DFT results

BaLiAs in Cmcm | PET-MAD-S 1.6 (machine-learned potential) | volume 31 Å³ per atom
LiPd2 in Fd-3m, No. 227 | BLYP | volume 18 Å³ per atom
Pt2Cu3Au3 in P2/m, No. 10, 1 + 1 superlattice | EAM (force field) | volume 14 Å³ per atom
WV2Re2Al in Pm, 2 + 2 superlattice | PBEsol | volume 15 Å³ per atom
ordered Fe3Al0.5Ga0.5 in Pmmn, No. 59, 2 + 2 superlattice | PET-OMat-S (machine-learned potential) | volume 12 Å³ per atom
Hf3Zr3GeBi2 in P-6, No. 174, 1 + 1 superlattice | GAM (remark: doubtful: it relaxed to a cell whose proportions differ from the given one's by over 8%) | volume 23 Å³ per atom
SnPbO2 in Pma2, No. 28, 1 + 1 superlattice | rev-vdW-DF2 | volume 19 Å³ per atom
ordered YTa0.5Nb0.5O4 in P2/c, No. 13, 2 + 2 superlattice | PBEsol | volume 12 Å³ per atom
Li2TiCrSe4 in P2/m, No. 10 | MACE-MPA-0 (machine-learned potential) | volume 19 Å³ per atom
TiMoMgC in P6_3mc, No. 186 | PET-OMat-S (machine-learned potential) | volume 15 Å³ per atom
Fe2MnPt2Ni in P4mm, No. 99 | r2SCAN (remark: not the ground state) | volume 13 Å³ per atom
B2 PdAl in Pm-3m, No. 221 | PET-OMat-S (machine-learned potential) | volume 15 Å³ per atom
MgZnC in R-3m, 4 + 4 superlattice | PBEsol | volume 12 Å³ per atom
CaYPd4Si2P2 in Pmn2_1, No. 31, 2 + 2 superlattice | PBEsol | volume 16 Å³ per atom
InBiTeSe in R3m, No. 160, 1 + 1 superlattice | r2SCAN+D3(BJ) | volume 30 Å³ per atom
HgAsP in I2_12_12_1, No. 24 | r2SCAN | volume 24 Å³ per atom
Sc4Ag2MgCu in C2/m, No. 12, 2 + 2 superlattice | MACE-MPA-0 (machine-learned potential) | volume 20 Å³ per atom
Zn2CrWN4 in P3m1, 2 + 2 superlattice | WC | volume 10 Å³ per atom
SnS2 in I-42d, No. 122 | TPSSh | volume 30 Å³ per atom
cubic antiperovskite Ca3GeO | PBEsol | volume 20 Å³ per atom [observed: volume 21.14 Å³/atom (diffraction)]
Y2Ir3Ga in R-3m, No. 166 | r2SCAN | volume 18 Å³ per atom
Mo2Pd3Au3 in Pmmm, 1 + 1 superlattice | PET-OMat-S (machine-learned potential) | volume 16 Å³ per atom
Hf6FeSe2 in P-62m, No. 189 | SCAN+rVV10 | volume 18 Å³ per atom
Mo3Rh in Pm-3n, No. 223 | PBEsol | volume 15 Å³ per atom